Computed values

We ran DFT (r2SCAN) on Pd8Pb3Si (palladium lead silicide) (space group P-6m2) (under an applied pressure of 8 GPa) and found that its lattice constant a is 4.472 Å, its unit-cell parameter c is 11.36 Å, its crystallographic density D_x is 12.67 g/cm³, its nearest-neighbor distance averaged over all atoms is 2.598 Å, its minimum first-shell coordination distance d_min of Pb is 2.582 Å and its maximum distance from Pb to its first-shell neighbors is 3.032 Å.
We ran DFT-PBEsol on SnTi3Se8 (tin titanium selenide) (space group P-4) and found that its lattice constant a is 5.655 Å, its unit-cell parameter c is 10.29 Å, its crystallographic density D_x is 4.513 g/cm³ and its nearest-neighbor distance averaged over all atoms is 2.403 Å.
When spinel CoRh2O4 (under an applied pressure of 4 GPa) is calculated with DFT-PBE, the lattice constant a is 8.497 Å, the crystallographic density D_x is 7.119 g/cm³, the nearest-neighbor distance averaged over all atoms is 1.989 Å, the minimum first-shell coordination distance d_min of Co is 1.961 Å, the maximum distance from Co to its first-shell neighbors is 1.961 Å and the relative change in volume ΔV/V_0 is -2.073 %. As measured, CoRh2O4 (spinel, Fd-3m) at ambient pressure has a = 8.501 Å (quenched from 1273 K, X-ray diffraction).
When CdZnC2S6 (space group R-3) is calculated with DFT-PBE, the lattice constant a is 5.919 Å, the unit-cell parameter c is 18.99 Å, the crystallographic density D_x is 3.408 g/cm³ and the nearest-neighbor distance averaged over all atoms is 1.898 Å.
When Sn3SeTe2 (space group P-3m1) (+2.4% biaxial strain in the (0001) plane) is calculated with DFT-PBEsol, the lattice constant a is 4.469 Å, the unit-cell parameter c is 10.40 Å, the crystallographic density D_x is 6.370 g/cm³, the nearest-neighbor distance averaged over all atoms is 3.087 Å, the minimum first-shell coordination distance d_min of Te is 3.156 Å and the maximum distance from Te to its first-shell neighbors is 3.157 Å.
When Zr2InS3 (zirconium indium sulfide) (space group P-3m1) is calculated with DFT-PBE, the lattice constant a is 3.673 Å, the unit-cell parameter c is 11.33 Å, the crystallographic density D_x is 4.936 g/cm³ and the nearest-neighbor distance averaged over all atoms is 2.725 Å.
When Si3CSn2 (space group P3m1) (under an applied pressure of 4 GPa) is calculated with DFT-PBEsol, the lattice constant a is 3.728 Å, the unit-cell parameter c is 9.778 Å, the crystallographic density D_x is 4.707 g/cm³, the nearest-neighbor distance averaged over all atoms is 2.227 Å, the minimum first-shell coordination distance d_min of Si is 1.871 Å and the maximum distance from Si to its first-shell neighbors is 2.505 Å.
When ordered Hf0.5Zr0.5O2 (space group P-4m2) (under an applied pressure of 3 GPa) is calculated with DFT-PBEsol, the lattice constant a is 3.556 Å, the unit-cell parameter c is 5.118 Å, the crystallographic density D_x is 8.564 g/cm³ and the nearest-neighbor distance averaged over all atoms is 2.067 Å.
We ran DFT-PBE on MnGeO4 (space group Cmmm) and found that its lattice constant a is 6.305 Å, its cell length b is 6.347 Å, its unit-cell parameter c is 2.892 Å, its crystallographic density D_x is 5.497 g/cm³, its nearest-neighbor distance averaged over all atoms is 1.892 Å and its minimum first-shell coordination distance d_min of Ge is 1.892 Å.
We ran DFT-PBEsol on ordered Zr0.5Ti0.5Cu (space group Amm2) (+0.8% equibiaxial strain in (100)) and found that its lattice constant a is 4.002 Å, its cell length b is 3.047 Å, its unit-cell parameter c is 10.29 Å, its crystallographic density D_x is 7.046 g/cm³, its nearest-neighbor distance averaged over all atoms is 2.565 Å and its minimum first-shell coordination distance d_min of Zr is 2.697 Å.
We ran DFT-PBE on ZrMnSi2 (space group Immm) and found that its lattice constant a is 5.151 Å, its cell length b is 7.879 Å and its unit-cell parameter c is 17.29 Å. When ZrMnSi2 (Immm) is measured, a = 5.167, b = 7.892, c = 17.324 Å (diffraction, on the paper's own axes).
We ran rev-vdW-DF2 on CuSn5O6 (copper tin oxide) (space group P4mm) (-1.2% equibiaxial strain in (001)) and found that its lattice constant a is 3.795 Å, its unit-cell parameter c is 14.08 Å, its crystallographic density D_x is 6.164 g/cm³, its nearest-neighbor distance averaged over all atoms is 2.158 Å, its minimum first-shell coordination distance d_min of O is 1.937 Å and its maximum distance from O to its first-shell neighbors is 2.249 Å.